Computed values

a (11-20)-oriented rhombohedral Nb2TaC2 surface (space group R-3m) (9.4-Å-thick slab) was studied in GGA-PBEsol, where its work function Φ equals 3.6 eV.
Within GGA-PBEsol, monoclinic ordered Ba0.25Sr0.75CdSbBr (space group Pm) is found to have an enthalpy of formation of -1.2 eV per atom.
monoclinic ordered Si3.5Ge2.5C (space group C2) was studied in GFN1-xTB (tight binding), where its calculated largest gap near E_F equals 0.495 eV and its calculated highest occupied to lowest unoccupied eigenvalue gap equals 0.495 eV.
The point defect Ce_Ti in ramsdellite TiO2 (1 out of 8) was studied in HSE06 hybrid DFT, where its lattice parameter along the a axis equals 9.845 Å, its length of lattice vector b equals 3.042 Å, its c-axis lattice parameter equals 4.824 Å, its ⟨d⟩ from the doped site to its 6 NNs equals 2.213 Å and its relative variation of the volume per atom equals 5.962 %.
monoclinic ordered Ge1.5Si1.5N4 (space group Cc) was studied in HSE06 hybrid DFT, where its conduction-band effective mass equals 0.38 m₀.
Within r2SCAN meta-GGA, Re substituting for Mn in K2MnH6 (space group Fm-3m) (1 in 4) is found to have a calculated largest gap near E_F of 1.250 eV and a calculated highest occupied to lowest unoccupied eigenvalue gap of 0.856 eV.
rhombohedral Zr3CN (space group R3m) was studied in r2SCAN meta-GGA, where its lattice parameter along the a axis equals 3.313 Å and its c-axis lattice parameter equals 23.86 Å.
Within vdW-DF, a (001)-oriented tetragonal InBa4O surface (space group I41/a) (18.0-Å-thick slab) is found to have a work function Φ of 0.4 eV.
NiB (space group Cmcm) was studied in r2SCAN meta-GGA, where its volume equals 8 Å^3/atom. In experiments on it, the volume is 8.02 Å³/atom (diffraction).
Within HSEsol, cubic Ir2Si (space group Fm-3m) is found to have a calculated VBM–CBM gap of 0.0 eV.
Within GGA-PBEsol, a sheet of PbSnTe2 (space group Amm2) (3 layers) is found to have a calculated VBM–CBM gap of 0.3 eV.
Within r²SCAN+SOC, a (11-20)-oriented rhombohedral BiLi2RbCl6 surface (space group R-3) (9.9-Å-thick slab) (remark: doubtful: it includes the strain energy of another functional's geometry) is found to have a surface energy per unit area of 0.2 J m-2.
Ga substituting for Al (site 3 of 4) in Ti5Mo3Al4N4 (space group P3m1) (25% Ga) was studied in HSE06 hybrid DFT, where its density of states within about 0.4 eV of the Fermi energy equals 0.398 states/eV per atom.
monoclinic InRuO4 (space group P2/c) was studied in HSEsol (remark: not the ground state), where its net magnetization equals 0.5 Bohr magnetons per atom.
Ge substituting for Al (next to 6 Ni and 2 Ru) in RuNi2Al3 (space group P-3m1) (1 in 18) was studied in GGA-PBEsol, where its density of states within about 0.4 eV of the Fermi energy equals 0.518 states/eV per atom.
orthorhombic ordered Hf0.5Ti0.5S2 (space group Imma) was studied in mBJ, where its conduction-band effective mass equals 0.45 m₀.
Within r2SCAN meta-GGA, CsRb2Ag3As2 (space group R-3m) (remark: doubtful) is found to have a hole eff. mass (directional harmonic avg.) of 0.845 m₀.
Within r²SCAN+rVV10, the point defect Pt_Si in beta-Mg2SiO4 (1 out of 8) is found to have a substitution energy E_sub of 10.9 eV.
Within GGA-PBEsol, a neutral Au vacancy in Ba2AuO2Cl (space group R-3m) (42-atom cell) is found to have a total magnetic moment per cell of 0.986 μ_B and a largest single-site spin moment (m_max) of 0.060 μ_B.
triclinic ordered AgAlS0.5Te1.5 (space group P1) was studied in GGA-PBEsol, where its conduction-band effective mass equals 0.13 m₀.
orthorhombic InTi3N (space group Cmmm) was studied in WC, where its density of states within about 0.4 eV of the Fermi energy equals 0.677 states/eV per atom.
Within r2SCAN meta-GGA, monoclinic ordered Y3Sc0.5Ga0.5N4 (space group P2/m) is found to have a calculated largest gap near E_F of 0.741 eV and a calculated highest occupied to lowest unoccupied eigenvalue gap of 0.741 eV.
monoclinic Hf2Se3 (space group P21/m) was studied in r2SCAN meta-GGA, where its shortest nearest-neighbor distance equals 2.637 Å.
a (100)-oriented monoclinic ReSrO3 surface (space group C2/m) (12.3-Å-thick slab) was studied in HSE06 hybrid DFT, where its ionization potential equals 3.9 eV.
Within vdW-DF-C09, the point defect Zn_Ni in cubic Ni4ScMg (space group F-43m) (1 out of 16) (remark: doubtful: it includes the strain energy of another functional's geometry) is found to have a substitution energy E_sub of 0.0 eV.
Within GGA-PBEsol, the point defect Ge_i⁰ in orthorhombic La5Ge2Sb (space group Fmmm) (supercell of 32 atoms) is found to have a density of states within about 0.4 eV of the Fermi energy of 0.982 states/eV per atom.
Within GGA-PBEsol, Cd substituting for Ca in BaCaLa2Rh (space group P2/m) (1 in 6) is found to have a density of states within about 0.4 eV of the Fermi energy of 1.080 states/eV per atom.
Within HSE06 hybrid DFT, a (110)-oriented tetragonal Zn5Sc4Sr surface (space group P4/mmm) (9.6-Å-thick slab) is found to have a density of states within about 0.2 eV of the Fermi energy of 0.738 states/eV per atom.
P substituting for Se (site 2 of 4) in Cd3SSe2 (space group P3m1) (8.33% P) was studied in DD-RSH-CAM, where its calculated highest occupied to lowest unoccupied eigenvalue gap equals 0.000 eV.
Within r2SCAN meta-GGA, a (100)-oriented tetragonal FeRu3Sc4 surface (space group I4/mmm) (8.9-Å-thick slab) is found to have a work function Φ of 4.0 eV.
rhombohedral InCu2IrSc4 (space group R-3m) was studied in GGA-PBEsol (remark: without LO-TO splitting), where its highest optical phonon frequency at Γ equals 250 cm^-1.
The point defect Sb_Si (site 3 of 3) in trigonal Nb2Si3C5 (space group P3m1) (x_Sb = 8.33%) was studied in GGA-PBEsol, where its density of states within about 0.4 eV of the Fermi energy equals 0.347 states/eV per atom.